## tetragonal intermetallic Hf3LiAl2 (P4/mmm, tetragonal)
PET-MAD-S 1.6 (machine-learned potential) results
minimum optical phonon frequency ω_min at the Γ point (imaginary modes negative): 63.89 cm⁻¹

## trigonal Al3BP3Sb (P3m1, trigonal)
TPSS results
calculated bandgap energy: 0.00 eV

## Ag2B2TeS2Se (C2), +3.6% biaxial strain in the (001) plane, other dimensions held
DFT-r2SCAN results
strain energy: 22.66 meV per atom
⟨σ_∥⟩ (tension positive): 5.035 GPa

## tetragonal YTaAs (yttrium tantalum arsenide) (I4/mmm, tetragonal)
DFT-HSE06 results
bulk modulus B_0: 128 GPa

## hexagonal ZnTe (zinc telluride) (P6_422, hexagonal)
BEEF-vdW results
minimum optical phonon frequency ω_min at the Γ point (imaginary modes negative): -29.83 cm⁻¹

## orthorhombic GeSSe (I2_12_12_1, orthorhombic)
DFT (LDA) results
remark: doubtful: it relaxed to a cell whose proportions differ from the given one's by over 8%
bulk modulus B_0: 24 GPa

## tetragonal CsKS (cesium potassium sulfide) (P4_2/mmc, tetragonal)
DFT-PBEsol results
static dielectric constant κ: 8.2

## C54 titanium disilicide (Fddd, orthorhombic), -1.2% uniaxial strain parallel to [100]
DFT-HSE06 results
atomic volume: 13.7 Å³ per atom
experiment: unstrained TiSi2 (Fddd): volume = 14.14 Å³/atom (diffraction)